DFT results

We ran LDA on the (100) face of B27 TiSi (9.6 Å film) and found that its ⟨d<sub>NN</sub>⟩ is 2.422 Å, its slab thickness d between the centres of the outermost atoms is 8.003 Å and its minimum distance between any two atoms is 2.350 Å. When a neutral Ge-site vacancy (site 2 of 2) in ordered GeS<sub>0.5</sub>Se<sub>0.5</sub> (Cm) (36-atom cell, from the pure elements) is calculated with PBE (remark: doubtful: it includes the strain energy of another functional's geometry), the E<sub>f</sub> is 0.28 eV. We ran PBE on a two-dimensional structure of ordered W<sub>0.5</sub>Mo<sub>0.5</sub>S<sub>2</sub> (Cm) (2 layers) and found that its m<sub>e</sub>* is 0.38 mₑ. We ran MACE-MPA-0 (machine-learned potential) on tetragonal PbTiO<sub>3</sub> and found that its mean atomic volume is 14.4 Å^3/atom. Measurements on it find a volume of 12.63 Å³/atom (diffraction). When the (010) face of MgScGe<sub>2</sub> (Amm2) (4.0 Å film) is calculated with PBEsol, the ⟨d<sub>NN</sub>⟩ is 2.631 Å, the slab thickness d between the centres of the outermost atoms is 2.505 Å and the minimum distance between any two atoms is 2.500 Å. We ran WC on the (110) surface of HfTaSi (Fmmm) (6.7 Å film) (remark: doubtful: it includes the strain energy of another functional's geometry) and found that its surface energy γ is 2.74 J/m^2. When a two-dimensional structure of 2H-WTe<sub>2</sub> (3 layers) is calculated with rev-vdW-DF2, the E<sub>vac</sub> − E<sub>VBM</sub> is 4.81 eV. When zinc-blende GaP (F-43m) is calculated with PBE, the mean atomic volume is 21.3 Å^3/atom. Experiment gives GaP (F-43m) a volume of 20.24 Å³/atom (diffraction). We ran PBEsol on a neutral Mo-site vacancy in MoP (P3m1) (36-atom cell, P-rich) and found that its E<sub>f</sub> is 0.90 eV. When N replacing O (next to 4 Mg and 2 Zn) in Mg<sub>5</sub>ZnO<sub>6</sub> (C2/m) (1 in 12) is calculated with PBEsol, the net spin magnetic moment per cell is 1 Bohr magnetons and the highest spin moment of any atom is 0.441 Bohr magnetons. When ThBiSe (P4/nmm) is calculated with PBEsol, the formation enthalpy is -1.13 eV/atom. When ordered Ga<sub>0.25</sub>Al<sub>0.75</sub>Sb<sub>0.5</sub>As<sub>0.5</sub> (Pm) is calculated with LDA, the B<sub>0</sub> is 64 GPa.